* MgNi2F6 (space group P-31m), temperature: 300 K: r2SCAN+U lattice thermal conductivity κL in the a direction 12 W m-1 K-1, phonon thermal conductivity along b 12 W m-1 K-1, κ_lat (c axis) 9.6 W m-1 K-1
* BaHo2CuO5 (space group Pnma), temperature: 600 K: r2SCAN κL 2.4 W m-1 K-1, phonon thermal conductivity of the isotopically pure crystal 2.4 W m-1 K-1, κL at 100 nm grain size 2.0 W m-1 K-1, lattice thermal diffusivity 0.82 mm²/s, isochoric heat capacity per unit volume 2.93 MJ/(m³ K), anharmonic linewidth/frequency (heat-capacity-weighted, %) 4.9
* CuF3 (space group R-3c), temperature: 600 K: r2SCAN κL 7.0 W m-1 K-1, phonon thermal conductivity of the isotopically pure crystal 7.0 W m-1 K-1, κL at 100 nm grain size 5.8 W m-1 K-1, lattice thermal diffusivity 2.0 mm²/s, isochoric heat capacity per unit volume 3.54 MJ/(m³ K), anharmonic linewidth/frequency (heat-capacity-weighted, %) 3.2
* CoTiF6 (space group R-3), at 600 K: r2SCAN+U κL 2.3 W m-1 K-1, phonon thermal conductivity of the isotopically pure crystal 2.3 W m-1 K-1, κL at 100 nm grain size 2.1 W m-1 K-1, lattice thermal diffusivity 0.76 mm²/s, isochoric heat capacity per unit volume 3.00 MJ/(m³ K), anharmonic linewidth/frequency (heat-capacity-weighted, %) 7.7
* Ca2CrN3 (space group P-1), at 300 K: r2SCAN κL 5.9 W m-1 K-1, phonon thermal conductivity of the isotopically pure crystal 5.9 W m-1 K-1, κL at 100 nm grain size 4.4 W m-1 K-1, lattice thermal diffusivity 2.6 mm²/s, isochoric heat capacity per unit volume 2.31 MJ/(m³ K), anharmonic linewidth/frequency (heat-capacity-weighted, %) 1.8
* Sr2CaO3 (space group Fddd), temperature: 300 K: r2SCAN κL 6.2 W m-1 K-1, phonon thermal conductivity of the isotopically pure crystal 6.2 W m-1 K-1, κL at 100 nm grain size 3.3 W m-1 K-1, lattice thermal diffusivity 2.7 mm²/s, isochoric heat capacity per unit volume 2.28 MJ/(m³ K), anharmonic linewidth/frequency (heat-capacity-weighted, %) 2.8
* Ca2MoN3 (space group P-1), at 600 K: r2SCAN lattice thermal conductivity κL in the a direction 1.7 W m-1 K-1, phonon thermal conductivity along b 2.2 W m-1 K-1, κ_lat (c axis) 2.0 W m-1 K-1
* MgFeSiO4 (space group Pnma), temperature: 300 K: r2SCAN+U lattice thermal conductivity κL in the a direction 4.5 W m-1 K-1, phonon thermal conductivity along b 7.3 W m-1 K-1, κ_lat (c axis) 7.9 W m-1 K-1
* BaBiAsO6 (space group P312), temperature: 600 K: r2SCAN κL 2.4 W m-1 K-1, phonon thermal conductivity of the isotopically pure crystal 2.4 W m-1 K-1, κL at 100 nm grain size 2.0 W m-1 K-1, lattice thermal diffusivity 0.97 mm²/s, isochoric heat capacity per unit volume 2.47 MJ/(m³ K), anharmonic linewidth/frequency (heat-capacity-weighted, %) 3.2
* Ba7Sn(BO3)6 (space group R-3), at 600 K: r2SCAN κL 0.84 W m-1 K-1, phonon thermal conductivity of the isotopically pure crystal 0.84 W m-1 K-1, κL at 100 nm grain size 0.79 W m-1 K-1, lattice thermal diffusivity 0.34 mm²/s, isochoric heat capacity per unit volume 2.43 MJ/(m³ K), anharmonic linewidth/frequency (heat-capacity-weighted, %) 7.1
* CrSnIrO6 (space group P42nm), temperature: 300 K: r2SCAN+U κL 33 W m-1 K-1, phonon thermal conductivity of the isotopically pure crystal 33 W m-1 K-1, κL at 100 nm grain size 14 W m-1 K-1, lattice thermal diffusivity 12 mm²/s, isochoric heat capacity per unit volume 2.73 MJ/(m³ K), anharmonic linewidth/frequency (heat-capacity-weighted, %) 0.62
* ZnMoO4 (space group P2/c), at 600 K: r2SCAN κL 2.2 W m-1 K-1, phonon thermal conductivity of the isotopically pure crystal 2.2 W m-1 K-1, κL at 100 nm grain size 2.0 W m-1 K-1, lattice thermal diffusivity 0.62 mm²/s, isochoric heat capacity per unit volume 3.49 MJ/(m³ K), anharmonic linewidth/frequency (heat-capacity-weighted, %) 6.9
* VO(AsO4) (space group P21/c), temperature: 600 K: r2SCAN+rVV10 κL 3.5 W m-1 K-1, phonon thermal conductivity of the isotopically pure crystal 3.5 W m-1 K-1, κL at 100 nm grain size 3.0 W m-1 K-1, lattice thermal diffusivity 1.1 mm²/s, isochoric heat capacity per unit volume 3.14 MJ/(m³ K), anharmonic linewidth/frequency (heat-capacity-weighted, %) 3.7
* YBiO4 (space group P21/c), at 600 K: r2SCAN lattice thermal conductivity κL in the a direction 1.3 W m-1 K-1, phonon thermal conductivity along b 1.6 W m-1 K-1, κ_lat (c axis) 1.9 W m-1 K-1
* Cs3As2Cl9 (space group P-3m1), temperature: 300 K: r2SCAN+rVV10 κL 0.52 W m-1 K-1, phonon thermal conductivity of the isotopically pure crystal 0.52 W m-1 K-1, κL at 100 nm grain size 0.47 W m-1 K-1, lattice thermal diffusivity 0.38 mm²/s, isochoric heat capacity per unit volume 1.35 MJ/(m³ K), anharmonic linewidth/frequency (heat-capacity-weighted, %) 6.6
* α-SrSiO3 (space group C2/c), temperature: 300 K: r2SCAN κL 3.0 W m-1 K-1, phonon thermal conductivity of the isotopically pure crystal 3.0 W m-1 K-1, κL at 100 nm grain size 2.2 W m-1 K-1, lattice thermal diffusivity 1.5 mm²/s, isochoric heat capacity per unit volume 1.95 MJ/(m³ K), anharmonic linewidth/frequency (heat-capacity-weighted, %) 2.2
* Pr3WO6Cl3 (space group P63/m), temperature: 600 K: r2SCAN κL 1.8 W m-1 K-1, phonon thermal conductivity of the isotopically pure crystal 1.8 W m-1 K-1, κL at 100 nm grain size 1.6 W m-1 K-1, lattice thermal diffusivity 0.73 mm²/s, isochoric heat capacity per unit volume 2.48 MJ/(m³ K), anharmonic linewidth/frequency (heat-capacity-weighted, %) 4.5
* CaYbH2Cl2 (space group P4mm), temperature: 300 K: r2SCAN lattice thermal conductivity κL in the a direction 3.7 W m-1 K-1, phonon thermal conductivity along b 3.7 W m-1 K-1, κ_lat (c axis) 1.2 W m-1 K-1
* YBiV2O8 (space group I-4m2), temperature: 600 K: r2SCAN κL 1.9 W m-1 K-1, phonon thermal conductivity of the isotopically pure crystal 1.9 W m-1 K-1, κL at 100 nm grain size 1.7 W m-1 K-1, lattice thermal diffusivity 0.71 mm²/s, isochoric heat capacity per unit volume 2.74 MJ/(m³ K), anharmonic linewidth/frequency (heat-capacity-weighted, %) 7.1
* BaCa2SbP (space group P4mm), temperature: 600 K: r2SCAN+rVV10 lattice thermal conductivity κL in the a direction 1.5 W m-1 K-1, phonon thermal conductivity along b 1.5 W m-1 K-1, κ_lat (c axis) 0.79 W m-1 K-1
* PdPtF6 (space group P21/c), temperature: 300 K: r2SCAN κL 7.6 W m-1 K-1, phonon thermal conductivity of the isotopically pure crystal 7.6 W m-1 K-1, κL at 100 nm grain size 5.5 W m-1 K-1, lattice thermal diffusivity 3.0 mm²/s, isochoric heat capacity per unit volume 2.53 MJ/(m³ K), anharmonic linewidth/frequency (heat-capacity-weighted, %) 3.5
* Sm2O2Te (space group I4/mmm), at 600 K: r2SCAN lattice thermal conductivity κL in the a direction 3.8 W m-1 K-1, phonon thermal conductivity along b 3.8 W m-1 K-1, κ_lat (c axis) 1.2 W m-1 K-1
* fluorite-type CoSi2 (space group Fm-3m), at 600 K: r2SCAN (remark: metallic, and in good metals electrons carry most of the heat; by r2SCAN, their part is 81 W/(m K) at 300 K; the lattice part leaves out scattering by electrons, so may be too high) κL 11 W m-1 K-1, phonon thermal conductivity of the isotopically pure crystal 11 W m-1 K-1, κL at 100 nm grain size 8.9 W m-1 K-1, lattice thermal diffusivity 3.5 mm²/s, isochoric heat capacity per unit volume 3.17 MJ/(m³ K), anharmonic linewidth/frequency (heat-capacity-weighted, %) 1.8
* NaMgH3 (space group Pnma), at 300 K: r2SCAN lattice thermal conductivity κL in the a direction 6.2 W m-1 K-1, phonon thermal conductivity along b 6.2 W m-1 K-1, κ_lat (c axis) 5.6 W m-1 K-1
* Ca2MnWN4 (space group Pmn21), temperature: 600 K: r2SCAN lattice thermal conductivity κL in the a direction 4.9 W m-1 K-1, phonon thermal conductivity along b 3.3 W m-1 K-1, κ_lat (c axis) 5.1 W m-1 K-1
* ordered Hf0.5Zr0.5Se0.5S2.5 (space group Pm), temperature: 600 K: r2SCAN+rVV10 lattice thermal conductivity κL in the a direction 4.1 W m-1 K-1, phonon thermal conductivity along b 7.7 W m-1 K-1, κ_lat (c axis) 0.79 W m-1 K-1
* monazite PrPO4, temperature: 300 K: r2SCAN κL 3.8 W m-1 K-1, phonon thermal conductivity of the isotopically pure crystal 3.8 W m-1 K-1, κL at 100 nm grain size 2.8 W m-1 K-1, lattice thermal diffusivity 1.7 mm²/s, isochoric heat capacity per unit volume 2.23 MJ/(m³ K), anharmonic linewidth/frequency (heat-capacity-weighted, %) 1.7 [experimental value: thermal conductivity 3.4 W/(m K) (polycrystal, 323 K)]
* MnPdTiSe4 (space group Cm), at 300 K: r2SCAN (remark: metallic, and in good metals electrons carry most of the heat; the lattice part leaves out scattering by electrons, so may be too high) κL 1.1 W m-1 K-1, phonon thermal conductivity of the isotopically pure crystal 1.1 W m-1 K-1, κL at 100 nm grain size 0.92 W m-1 K-1, lattice thermal diffusivity 0.54 mm²/s, isochoric heat capacity per unit volume 1.96 MJ/(m³ K), anharmonic linewidth/frequency (heat-capacity-weighted, %) 4.6
* Ca2LuNbO6 (space group P21/c), at 300 K: r2SCAN lattice thermal conductivity κL in the a direction 3.0 W m-1 K-1, phonon thermal conductivity along b 3.0 W m-1 K-1, κ_lat (c axis) 3.1 W m-1 K-1
* Mg2GaSbO6 (space group R3), temperature: 300 K: r2SCAN lattice thermal conductivity κL in the a direction 12 W m-1 K-1, phonon thermal conductivity along b 12 W m-1 K-1, κ_lat (c axis) 14 W m-1 K-1
* MgZrO3 (space group R-3), at 300 K: r2SCAN κL 8.8 W m-1 K-1, phonon thermal conductivity of the isotopically pure crystal 8.9 W m-1 K-1, κL at 100 nm grain size 5.2 W m-1 K-1, lattice thermal diffusivity 3.2 mm²/s, isochoric heat capacity per unit volume 2.73 MJ/(m³ K), anharmonic linewidth/frequency (heat-capacity-weighted, %) 1.9
* Dy2HfS5 (space group Pnma), temperature: 300 K: r2SCAN lattice thermal conductivity κL in the a direction 2.6 W m-1 K-1, phonon thermal conductivity along b 3.5 W m-1 K-1, κ_lat (c axis) 3.4 W m-1 K-1